r2SCAN run on Ni2Cu5Zn4 (space group C2/m) finished: average volume per atom = 11.9 Å3/atom
PBEsol run on BaGeSi3O9 (space group P-6c2) finished: average volume per atom = 12.9 Å3/atom
r2SCAN run on MgAu3 (space group I4/mmm) finished: average volume per atom = 17.3 Å3/atom [expt.: MgAu3 (Cmcm): volume 16.92 Å³/atom (diffraction)]
r2SCAN run on Co2PbP2 (space group I4/mmm) finished: average volume per atom = 16.5 Å3/atom
r2SCAN+rVV10 run on Ta7Mo2Bi (space group P4/nmm) finished: average volume per atom = 18.6 Å3/atom
r2SCAN run on Sc2Ni2PbBi (space group P-4m2) finished: average volume per atom = 20.0 Å3/atom
r2SCAN+rVV10 run on Cs3Ir2Br9 (space group P-3m1) finished: average volume per atom = 31.1 Å3/atom
r2SCAN run on GdCu2 (space group P6/mmm) finished: average volume per atom = 18.5 Å3/atom
r2SCAN run on Rb2BeTiO4 (space group F-43m) finished: average volume per atom = 15.6 Å3/atom
r2SCAN run on Ta3Be2 (space group P4/mbm) finished: average volume per atom = 14.1 Å3/atom
r2SCAN+rVV10 run on SrOsO5 (space group P21/c) finished: average volume per atom = 14.4 Å3/atom
PBE run on KCu2S2 (space group I4/mmm) finished: average volume per atom = 19.7 Å3/atom
r2SCAN run on Ni9Sb4As6 (space group P21/m) finished: average volume per atom = 15.9 Å3/atom
HSE06+D3 run on CaTeO3 (space group R-3) finished: average volume per atom = 16.5 Å3/atom [expt.: CaTeO3 (P-1): volume 16.45 Å³/atom (275 K, diffraction)]
r2SCAN run on LaGaO3 (space group Imma) finished: average volume per atom = 11.8 Å3/atom [expt.: LaGaO3 (Pnma): volume 11.78 Å³/atom (diffraction)]
r2SCAN+rVV10 run on InTiSeBr5 (space group P2/m) finished: average volume per atom = 29.3 Å3/atom